DFT results

MgTi2Rh (space group P4/nmm) / a learned potential, on a structure that the potential relaxed and DFT didn't / volume after relaxation with a machine-learning interatomic potential instead of DFT 16.53 A^3/atom / ΔEf with both energy and relaxation from an ML potential instead of DFT -0.380 eV per atom / ΔE_MLIP vs. competing phases (MLIP-relaxed, not DFT-relaxed) 85 meV atom⁻¹
Pt3S4 (space group Pm-3n) / a learned potential, on a structure that the potential relaxed and DFT didn't / volume after relaxation with a machine-learning interatomic potential instead of DFT 19.22 A^3/atom / ΔEf with both energy and relaxation from an ML potential instead of DFT -0.071 eV per atom / ΔE_MLIP vs. competing phases (MLIP-relaxed, not DFT-relaxed) 339 meV atom⁻¹
CsCuMoSe4 (space group I-4) / a learned potential, on a structure that the potential relaxed and DFT didn't / volume after relaxation with a machine-learning interatomic potential instead of DFT 27.89 A^3/atom / ΔEf with both energy and relaxation from an ML potential instead of DFT -0.684 eV per atom / ΔE_MLIP vs. competing phases (MLIP-relaxed, not DFT-relaxed) 59 meV atom⁻¹
YMo6As2S6 (space group R-3) / a learned potential, on a structure that the potential relaxed and DFT didn't / volume after relaxation with a machine-learning interatomic potential instead of DFT 17.89 A^3/atom / ΔEf with both energy and relaxation from an ML potential instead of DFT -0.737 eV per atom / ΔE_MLIP vs. competing phases (MLIP-relaxed, not DFT-relaxed) 193 meV atom⁻¹
Pr3Ni2RuAl3 (space group P-62m) / a learned potential, on a structure that the potential relaxed and DFT didn't / volume after relaxation with a machine-learning interatomic potential instead of DFT 19.48 A^3/atom / ΔEf with both energy and relaxation from an ML potential instead of DFT -0.499 eV per atom / ΔE_MLIP vs. competing phases (MLIP-relaxed, not DFT-relaxed) 34 meV atom⁻¹
Sc3Ni4 (space group I4/mmm) / a learned potential, on a structure that the potential relaxed and DFT didn't / volume after relaxation with a machine-learning interatomic potential instead of DFT 14.86 A^3/atom / ΔEf with both energy and relaxation from an ML potential instead of DFT -0.431 eV per atom / ΔE_MLIP vs. competing phases (MLIP-relaxed, not DFT-relaxed) 83 meV atom⁻¹
Ca2LaPtGe2 (space group Pnma) / a learned potential, on a structure that the potential relaxed and DFT didn't / volume after relaxation with a machine-learning interatomic potential instead of DFT 25.50 A^3/atom / ΔEf with both energy and relaxation from an ML potential instead of DFT -0.806 eV per atom / ΔE_MLIP vs. competing phases (MLIP-relaxed, not DFT-relaxed) 75 meV atom⁻¹
Ti3Ta2Cu2C3 (space group R3m) / a learned potential, on a structure that the potential relaxed and DFT didn't / volume after relaxation with a machine-learning interatomic potential instead of DFT 12.64 A^3/atom / ΔEf with both energy and relaxation from an ML potential instead of DFT -0.569 eV per atom / ΔE_MLIP vs. competing phases (MLIP-relaxed, not DFT-relaxed) 60 meV atom⁻¹
Na3Al3As4O16 (space group P-1) / a learned potential, on a structure that the potential relaxed and DFT didn't / volume after relaxation with a machine-learning interatomic potential instead of DFT 11.84 A^3/atom / ΔEf with both energy and relaxation from an ML potential instead of DFT -2.211 eV per atom / ΔE_MLIP vs. competing phases (MLIP-relaxed, not DFT-relaxed) 65 meV atom⁻¹
Ni2SbTe2 (space group P6_3mc) / a learned potential, on a structure that the potential relaxed and DFT didn't / volume after relaxation with a machine-learning interatomic potential instead of DFT 20.08 A^3/atom / ΔEf with both energy and relaxation from an ML potential instead of DFT -0.231 eV per atom / ΔE_MLIP vs. competing phases (MLIP-relaxed, not DFT-relaxed) 103 meV atom⁻¹; vs experiment: Ni2SbTe2 (P63/mmc): volume = 20.63 Å³/atom (diffraction)
LiMgRe2Al2 (space group P4mm) / a learned potential, on a structure that the potential relaxed and DFT didn't / volume after relaxation with a machine-learning interatomic potential instead of DFT 15.73 A^3/atom / ΔEf with both energy and relaxation from an ML potential instead of DFT -0.126 eV per atom / ΔE_MLIP vs. competing phases (MLIP-relaxed, not DFT-relaxed) 104 meV atom⁻¹
InPO3 (space group Pnma) / a learned potential, on a structure that the potential relaxed and DFT didn't / volume after relaxation with a machine-learning interatomic potential instead of DFT 15.97 A^3/atom / ΔEf with both energy and relaxation from an ML potential instead of DFT -1.984 eV per atom / ΔE_MLIP vs. competing phases (MLIP-relaxed, not DFT-relaxed) 177 meV atom⁻¹
Ti6VS8 (space group P2/m) / a learned potential, on a structure that the potential relaxed and DFT didn't / volume after relaxation with a machine-learning interatomic potential instead of DFT 15.55 A^3/atom / ΔEf with both energy and relaxation from an ML potential instead of DFT -1.494 eV per atom / ΔE_MLIP vs. competing phases (MLIP-relaxed, not DFT-relaxed) 45 meV atom⁻¹
Sm3Sc3RuPd2 (space group P-62m) / a learned potential, on a structure that the potential relaxed and DFT didn't / volume after relaxation with a machine-learning interatomic potential instead of DFT 22.79 A^3/atom / ΔEf with both energy and relaxation from an ML potential instead of DFT -0.547 eV per atom / ΔE_MLIP vs. competing phases (MLIP-relaxed, not DFT-relaxed) 41 meV atom⁻¹
Pd5Pb2Sb (space group I4/mcm) / a learned potential, on a structure that the potential relaxed and DFT didn't / volume after relaxation with a machine-learning interatomic potential instead of DFT 18.18 A^3/atom / ΔEf with both energy and relaxation from an ML potential instead of DFT -0.249 eV per atom / ΔE_MLIP vs. competing phases (MLIP-relaxed, not DFT-relaxed) 167 meV atom⁻¹
BaPdBe (space group P6_3/mmc) / a learned potential, on a structure that the potential relaxed and DFT didn't / volume after relaxation with a machine-learning interatomic potential instead of DFT 23.18 A^3/atom / ΔEf with both energy and relaxation from an ML potential instead of DFT -0.242 eV per atom / ΔE_MLIP vs. competing phases (MLIP-relaxed, not DFT-relaxed) 215 meV atom⁻¹
BaNiSn (space group Pnma) / a learned potential, on a structure that the potential relaxed and DFT didn't / volume after relaxation with a machine-learning interatomic potential instead of DFT 24.55 A^3/atom / ΔEf with both energy and relaxation from an ML potential instead of DFT -0.401 eV per atom / ΔE_MLIP vs. competing phases (MLIP-relaxed, not DFT-relaxed) 149 meV atom⁻¹
Cs3W2Tc4As6 (space group I4/mmm) / a learned potential, on a structure that the potential relaxed and DFT didn't / volume after relaxation with a machine-learning interatomic potential instead of DFT 23.42 A^3/atom / ΔEf with both energy and relaxation from an ML potential instead of DFT -0.257 eV per atom / ΔE_MLIP vs. competing phases (MLIP-relaxed, not DFT-relaxed) 110 meV atom⁻¹
Ir3Ga (space group P6_3/mmc) / a learned potential, on a structure that the potential relaxed and DFT didn't / volume after relaxation with a machine-learning interatomic potential instead of DFT 14.10 A^3/atom / ΔEf with both energy and relaxation from an ML potential instead of DFT -0.091 eV per atom / ΔE_MLIP vs. competing phases (MLIP-relaxed, not DFT-relaxed) 146 meV atom⁻¹
CrMoO6 (space group Imm2) / a learned potential, on a structure that the potential relaxed and DFT didn't / volume after relaxation with a machine-learning interatomic potential instead of DFT 15.31 A^3/atom / ΔEf with both energy and relaxation from an ML potential instead of DFT -1.657 eV per atom / ΔE_MLIP vs. competing phases (MLIP-relaxed, not DFT-relaxed) 77 meV atom⁻¹
Ba3RhO (space group Pnma) / a learned potential, on a structure that the potential relaxed and DFT didn't / volume after relaxation with a machine-learning interatomic potential instead of DFT 27.95 A^3/atom / ΔEf with both energy and relaxation from an ML potential instead of DFT -1.213 eV per atom / ΔE_MLIP vs. competing phases (MLIP-relaxed, not DFT-relaxed) 30 meV atom⁻¹
barium monoferrite (BaFe2O4) (space group I-4) / a learned potential, on a structure that the potential relaxed and DFT didn't / volume after relaxation with a machine-learning interatomic potential instead of DFT 16.88 A^3/atom / ΔEf with both energy and relaxation from an ML potential instead of DFT -2.118 eV per atom / ΔE_MLIP vs. competing phases (MLIP-relaxed, not DFT-relaxed) 77 meV atom⁻¹; vs experiment: BaFe2O4 (Cmc21): volume = 15.40 Å³/atom (diffraction)
BaIr2B3 (space group P6/mmm) / a learned potential, on a structure that the potential relaxed and DFT didn't / volume after relaxation with a machine-learning interatomic potential instead of DFT 13.95 A^3/atom / ΔEf with both energy and relaxation from an ML potential instead of DFT 0.173 eV per atom / ΔE_MLIP vs. competing phases (MLIP-relaxed, not DFT-relaxed) 641 meV atom⁻¹
Ca3Pd13Sb2 (space group I4/mmm) / a learned potential, on a structure that the potential relaxed and DFT didn't / volume after relaxation with a machine-learning interatomic potential instead of DFT 17.39 A^3/atom / ΔEf with both energy and relaxation from an ML potential instead of DFT -0.508 eV per atom / ΔE_MLIP vs. competing phases (MLIP-relaxed, not DFT-relaxed) 69 meV atom⁻¹
Rb14Si3O13 (space group P63) / a learned potential, on a structure that the potential relaxed and DFT didn't / volume after relaxation with a machine-learning interatomic potential instead of DFT 22.07 A^3/atom / ΔEf with both energy and relaxation from an ML potential instead of DFT -2.030 eV per atom / ΔE_MLIP vs. competing phases (MLIP-relaxed, not DFT-relaxed) 101 meV atom⁻¹
HgMnO3 (space group R-3c) / a learned potential, on a structure that the potential relaxed and DFT didn't / volume after relaxation with a machine-learning interatomic potential instead of DFT 10.47 A^3/atom / ΔEf with both energy and relaxation from an ML potential instead of DFT -1.193 eV per atom / ΔE_MLIP vs. competing phases (MLIP-relaxed, not DFT-relaxed) 104 meV atom⁻¹
TlHf2ZrS6 (space group P-62m) / a learned potential, on a structure that the potential relaxed and DFT didn't / volume after relaxation with a machine-learning interatomic potential instead of DFT 24.01 A^3/atom / ΔEf with both energy and relaxation from an ML potential instead of DFT -1.584 eV per atom / ΔE_MLIP vs. competing phases (MLIP-relaxed, not DFT-relaxed) 31 meV atom⁻¹
Pb5Zn2F14 (space group P-1) / a learned potential, on a structure that the potential relaxed and DFT didn't / volume after relaxation with a machine-learning interatomic potential instead of DFT 14.66 A^3/atom / ΔEf with both energy and relaxation from an ML potential instead of DFT -2.399 eV per atom / ΔE_MLIP vs. competing phases (MLIP-relaxed, not DFT-relaxed) 30 meV atom⁻¹
K2Bi3F11 (space group Cm) / a learned potential, on a structure that the potential relaxed and DFT didn't / volume after relaxation with a machine-learning interatomic potential instead of DFT 15.96 A^3/atom / ΔEf with both energy and relaxation from an ML potential instead of DFT -2.534 eV per atom / ΔE_MLIP vs. competing phases (MLIP-relaxed, not DFT-relaxed) 42 meV atom⁻¹
Sc2Ni3 (space group Immm) / a learned potential, on a structure that the potential relaxed and DFT didn't / volume after relaxation with a machine-learning interatomic potential instead of DFT 15.02 A^3/atom / ΔEf with both energy and relaxation from an ML potential instead of DFT -0.458 eV per atom / ΔE_MLIP vs. competing phases (MLIP-relaxed, not DFT-relaxed) 56 meV atom⁻¹
Li4Co2O5 (space group P2_1/m) / a learned potential, on a structure that the potential relaxed and DFT didn't / volume after relaxation with a machine-learning interatomic potential instead of DFT 7.80 A^3/atom / ΔEf with both energy and relaxation from an ML potential instead of DFT -1.819 eV per atom / ΔE_MLIP vs. competing phases (MLIP-relaxed, not DFT-relaxed) 56 meV atom⁻¹
Tl2MoO6 (space group I-42m) / a learned potential, on a structure that the potential relaxed and DFT didn't / volume after relaxation with a machine-learning interatomic potential instead of DFT 13.63 A^3/atom / ΔEf with both energy and relaxation from an ML potential instead of DFT -1.272 eV per atom / ΔE_MLIP vs. competing phases (MLIP-relaxed, not DFT-relaxed) 55 meV atom⁻¹